[DFT-LDA] GaBAsSb [Pmm2, #25]: minimum optical phonon frequency ω_min at the Γ point (imaginary modes negative) = 73.25 cm⁻¹
[r2SCAN meta-GGA] TlKSeS [Ima2, #46]: mean nearest-neighbour (NN) distance of sulfur for a coordination number of 2 = 2.584 Å
[SevenNet-0 (machine-learned potential)] CuRuZr4 [P4/mmm, #123]: minimum optical phonon frequency ω_min at the Γ point (imaginary modes negative) = 33.49 cm⁻¹
[r2SCAN meta-GGA] Mn3CrMo2 [R-3m, #166], +1% biaxial strain in the (0001) plane: minimum optical phonon frequency ω_min at the Γ point (imaginary modes negative) = 130.7 cm⁻¹
[HSE06 hybrid DFT] Zr2LaBaO6 [P4/mmm, #123]: volume = 14.4 Å³/atom
[PET-OMAD-S (machine-learned potential)] Ge7S2Se2Te3 [C2/m, #12]: volume = 22.7 Å³/atom
[HSE06 hybrid DFT] ZnPdSrBa [R3m, #160]: volume = 36.4 Å³/atom
[vdW-DF-cx] PtMnBr6 [R-3, #148] (remark: not the ground state): maximum site-projected spin moment = 4.233 μB
[DFT (PBEsol)] ScGeSb [P4/nmm, #129]: ρλ along the c-axis = 21.51 10⁻¹⁶ Ω m², Poisson's ratio νH in the Hill approximation = 0.219, vL (polycrystal) = 5.016 km s⁻¹, vt (polycrystal) = 3.010 km s⁻¹, θD from the mean sound velocity = 360.5 K
[HSE06 hybrid DFT] Ga2AgZr [P4/mmm, #123], at 6 GPa: calculated energy band gap = 0.00 eV
[DFT-LDA] Sb2Se2Te [R-3m, #166], -3% uniaxial strain along [0001]: volume = 26.8 Å³/atom; vs experimental value: unstrained Sb2Se2Te (R3m): volume 28.79 Å³/atom (diffraction)
[DFT (PBEsol)] InSbO3 [R3m]: CBM effective mass = 0.44 m₀